In experiments on Ni (fcc, Fm-3m), the saturation moment per atom is 0.6 μB. Ni (I4/mmm) was studied in TPSS, where its net spin moment equals 0.00 μB/atom.
Within PBEsol, MnCoNi2 (Pmmm) is found to have a density of electronic states g(E) within roughly 0.4 eV on either side of the Fermi level of 1.278 states/eV per atom and a maximum local spin moment of 2.845 μB.
Ba3Ti2SnO9 (Cmmm) (-2% biaxial strain in the (001) plane) was studied in PBE, where its a-axis lattice constant equals 5.654 Å, its cell parameter along the b axis equals 16.96 Å, its c lattice constant equals 4.158 Å, its volumetric mass density equals 6.415 g/cm3, its average nearest-neighbor distance equals 2.152 Å and its minimum distance from O to its nearest neighbors equals 1.948 Å.
In the lab, MgSiN2 (wurtzite-derived orthorhombic, Pna21) shows a highest zone-centre phonon of 1026 cm⁻¹ (powder, Raman). Within PBEsol, MgSiN2 (P3m1) (remark: without LO-TO splitting) is found to have a highest Γ-point phonon frequency of 1039 cm^-1.
CsSb2Se6 (Fd-3m) was studied in r2SCAN, where its density of electronic states g(E) within roughly 0.4 eV on either side of the Fermi level equals 0.489 states/eV per atom.
YAu2Tl (Fm-3m) was studied in r2SCAN, where its volume per atom equals 21.8 Å³ per atom.
In the lab, unstrained TiO2 (phase not stated) shows a band gap of 3.2 eV (pure). Within PBE0, TiO2 (Fd-3m) (+2.4% biaxial strain in the (001) plane) is found to have a calculated energy band gap of 5.58 eV.
Experimentally, unstrained CdSnO3 (perovskite) has a band gap of 3.0 eV. Within HSE06@PBE, CdSnO3 (R32) (on the lattice of ZnSnO3) is found to have a calculated energy band gap of 2.63 eV.
Experimentally, unstrained Sr3V2O8 (rhombohedral, R-3m) has an optical gap of 3.85 eV (fundamental absorption boundary, optical absorption). Within HSE06, palmierite-type Sr3V2O8 (-1.2% uniaxial strain along [0001]) is found to have a calculated Eg (direct) of 5.445 eV.
BaPbFeBiO6 (F-43m) (no spin) was studied in PBEsol, where its a-axis lattice constant equals 8.163 Å, its volumetric mass density equals 8.612 g/cm3 and its average nearest-neighbor distance equals 2.112 Å.
An isolated sheet of Sb2SeTe2 (-3% biaxial strain in its plane) was studied in PBEsol (remark: doubtful), where its E_vac − E_VBM equals 4.60 eV.
SrAl2ZrO6 (R32) was studied in PBEsol (remark: doubtful), where its hole eff. mass (directional harmonic avg.) equals 1.915 m0.
Within PW91, ZnO (P42/mnm) (+1% biaxial strain in the (001) plane) is found to have an energy difference ΔE with respect to the unstrained lattice of 0.701 meV/atom and an average of the two in-plane principal stresses (tension taken as positive) of 1.069 GPa.
Within rev-vdW-DF2, Al2B2N3As (Pmm2) is found to have a volumetric mass density of 3.278 g/cm3, an average nearest-neighbor distance of 1.643 Å, an a-axis lattice constant of 2.762 Å, a c lattice constant of 5.830 Å and an average As-site bond length (first coordination sphere) of 1.904 Å.
A sheet of Al2PBr was studied in PBE, where its EA equals 4.46 eV.
MgCdSSe (P3m1) (+1.2% uniaxial strain along [11-20]) was studied in PBEsol+D3(BJ), where its calculated Eg (direct) equals 1.575 eV.
HfS3 (P2_1/m) (+4.5% biaxial strain in the (001) plane, other dimensions held) was studied in PBE+D3(BJ) (remark: doubtful), where its hole eff. mass (directional harmonic avg.) equals 0.842 m0.
Within PBE, HfMoN2 (P-3m1) (+1% biaxial strain in the (11-20) plane) is found to have a volume per atom of 11.2 Å³ per atom.
Within PW91, RuSi (Pm-3m) (on the lattice of CoSi) is found to have a density of electronic states g(E) within roughly 0.2 eV on either side of the Fermi level of 0.100 states/eV per atom.
ZrTiTa2Si2 (Amm2) was studied in r2SCAN, where its longest Si–X distance (X = first-shell neighbor) equals 2.971 Å.
An isolated sheet of In3GaTe4 was studied in HSE06@PBE, where its calculated Eg (direct) equals 1.865 eV.
Within PBEsol, TiWN2 (R-3m) (at 6 GPa) is found to have a density of electronic states g(E) within roughly 0.2 eV on either side of the Fermi level of 0.497 states/eV per atom and an average band velocity magnitude at EF of 6.406 10⁵ m/s.
Within PBE+D3, Cd5S4Se (R3m) is found to have an electron effective mass of 0.11 m0.
LaZrBr2 (R3m) (+1% biaxial strain in the (0001) plane) was studied in PBE+D3(BJ), where its strain component in the direction normal to (0001) equals -0.555 %.